First-principles data

With r²SCAN, we obtain for the (100) surface of Ag3PS4 (Pmn21) (7.5 Å film) a valence band maximum below the vacuum level of 5.88 eV.

With PW91, we obtain for neutral N on the C site in Hf2CN (R-3m) (28-atom host supercell, chemical potentials taken from the elemental phases) (remark: doubtful: it includes the strain energy of another functional's geometry) a formation energy E_f of -1.82 eV.

With GGA-PBE, we obtain for a (100)-oriented Sc3Al2N5 surface (C2/m) (t_film = 8.8 Å) an electron affinity (EA) of 4.75 eV.

With MACE-MPA-0 (machine-learned potential), we obtain for Sb4Se3Te3 (C2/m) a polycrystalline shear modulus in the Voigt-Reuss-Hill approximation of 11.26 GPa, a Young's modulus (Voigt–Reuss–Hill average) of 28.42 GPa, a Voigt-Reuss-Hill Poisson ratio ν_VRH of 0.262, a vL (polycrystal) of 2.462 km s⁻¹, a polycrystalline shear wave velocity of 1.399 km s⁻¹ and a ΘD (elastic) of 145.9 K.

With GGA-PBEsol, we obtain for a (110)-oriented SnPbS2 surface (P4/mmm) (t_film = 14.6 Å) an electron work function of 3.66 eV. In the lab, Sn0.5Pb0.5S (alloy, orthorhombic layered (SnS type), Pnma) shows a work function of 4.2 eV (film, (100) face, UPS).

With GGA-PBEsol, we obtain for the (001) face of germanium antimonide (GeSb) (Fm-3m) (t_film = 11.4 Å) an electron work function of 4.63 eV.

Calculations on Mg2Zn2SeTe3 (Pmm2) with WC yield a formation energy of -0.63 eV atom⁻¹.

With r²SCAN, we obtain for Cs substituting for Ca in rorisite (CaFCl) (P4/nmm) (1 in 8) a length of lattice vector a of 3.986 Å, a unit-cell parameter c of 7.031 Å, a ⟨dNN⟩ (dopant site, 4-fold coordination) of 2.838 Å and a per-atom volume change ΔV/V0 of 8.531 %.

Calculations on a (001)-oriented B20 cobalt monosilicide surface (t_film = 8.9 Å) with PET-OMat-S (machine-learned potential) yield a specific surface energy of 1.89 J m⁻².

With PET-MAD-S 1.6 (machine-learned potential), we obtain for a (001)-oriented Zr2N surface (P42/mnm) (t_film = 8.2 Å) a specific surface energy of 2.35 J m⁻².

Calculations on a nanosheet of WMoSe4 (Pmma) (2-layer) with HSE06@PBE yield a valence band maximum below the vacuum level of 5.17 eV.

With HSE06@PBE, we obtain for beta-indium monoselenide a theoretical largest spacing between adjacent energy levels near the Fermi level of 1.070 eV and a theoretical ε(lowest unoccupied) − ε(highest occupied) of 1.070 eV. Experimentally, it has a band gap of 1.27 eV (300 K, optical absorption).

With r2SCAN+D3(BJ)-ATM, we obtain for KLaZrSnO6 (I4/mmm) (remark: doubtful) a hole effective mass (harmonic mean over directions) of 1.548 m_0.

With LDA, we obtain for a nanosheet of scandium(III) telluride (Sc2Te3) (R-3m) (1 monolayer) an electron affinity (EA) of 5.02 eV.

Calculations on a (010)-cut slab of CdHgZnTe3 (~9 Å thick ({100} of the parent tetragonal lattice), outermost Te replaced by Se) with HSE06@PBE yield a valence band maximum below the vacuum level of 5.81 eV.

Calculations on LiSc3 (Immm) with GGA-PBEsol yield a mass density of 2.702 g/cm3, a nearest-neighbor distance averaged over all atoms of 2.914 Å, a length of lattice vector a of 3.410 Å, a lattice constant b of 4.975 Å, a unit-cell parameter c of 10.28 Å and an average distance from Sc to its 12 nearest neighbors of 3.201 Å.

Calculations on a C dopant on a N site in TaMoN (P4/nmm) (1 out of 8) with GGA-PBE yield a substitution energy E_sub of 0.86 eV.

Calculations on Na substituting for K in KYF4 (R-3m) (1 in 4) with PBE0@PBE yield a theoretical largest spacing between adjacent energy levels near the Fermi level of 9.924 eV and a theoretical ε(lowest unoccupied) − ε(highest occupied) of 9.924 eV.

With r²SCAN, we obtain for neutral Te on the Hg site (site 1 of 2) in ZnCd2Hg3S3Te3 (Cm) (cell size N_atoms = 36) an average nearest-neighbor outward relaxation at the defect site of 0.110 Å and a largest atomic shift in the host crystal of 0.292 Å.

Calculations on PtPdSi2 (P21/m) with rev-vdW-DF2 yield a theoretical bandgap energy of 0.00 eV.

Calculations on a Se dopant on a C site in Hf4C3N (Pm-3m) (1 out of 12) with r²SCAN (remark: doubtful: it includes the strain energy of another functional's geometry) yield a substitution energy E_sub of 2.31 eV.

With PET-OMat-S (machine-learned potential), we obtain for In2CTe (R3m) a volume per atom of 25.6 Å3/atom.

Calculations on Th2CoAu3 (P-6m2) with GGA-PBEsol yield a magnetization M of 0.16 μ_B/atom.

Calculations on V4Fe4BiSb3 (P-43m) with r²SCAN yield a bulk modulus B of 169 GPa.

Calculations on Lu2LaYB16 (Pm) with MACE-MPA-0 (machine-learned potential) yield a polycrystalline shear modulus in the Voigt-Reuss-Hill approximation of 123.0 GPa, a Young's modulus (Voigt–Reuss–Hill average) of 302.9 GPa, a Γ-point frequency of the computational cell's topmost phonon branch of 1186 1/cm and an E_mix (ref. LuLaB8 and LuYB8, both Pmc21) of 2.592 meV atom⁻¹.

Calculations on MgZnSe2 (P3m1) with PW91 yield a theoretical bandgap energy of 1.51 eV.

With r²SCAN, we obtain for a Hf dopant on a Nb site in TaNbC2 (P-6m2) (1 out of 8) (remark: doubtful) an average DOS within approximately ±0.4 eV of the Fermi level of 0.352 states/eV per atom.

With r²SCAN, we obtain for N substituting for O (next to 2 Ti) in Pb2ZrTiO6 (Pmm2) (1 in 24) (remark: doubtful: it includes the strain energy of another functional's geometry) a substitution energy E_sub of 4.96 eV.

With PBE+D3(BJ), we obtain for In9Al2GaTe3Se9 (P31m) a volume per atom of 29.8 Å3/atom.

Calculations on a neutral vacancy on the P sublattice in SrCuP (P63/mmc) (cell size N_atoms = 24) with GGA-PBE yield an average DOS within approximately ±0.4 eV of the Fermi level of 0.261 states/eV per atom.

With GGA-PBEsol, we obtain for HfMn5As4 (Cm) a volume per atom of 14.5 Å3/atom.

With MACE-MPA-0 (machine-learned potential), we obtain for the (11-20) face of nickeline (nickel arsenide) (t_film = 7.3 Å) a specific surface energy of 0.94 J m⁻².